DFT results

rutile MgF2 [P42/mnm], (001) surface, 10.7 Å film
functional: DFT (r2SCAN)
computed direct gap Eg,dir: 6.945 eV
measured: bulk MgF2 (P42/mnm): band gap = 12.4 eV (reflectance)

CdInAlO4 [R3m], (11-20) surface, 6.7 Å film
functional: hybrid DFT (HSE06)
computed direct gap Eg,dir: 2.682 eV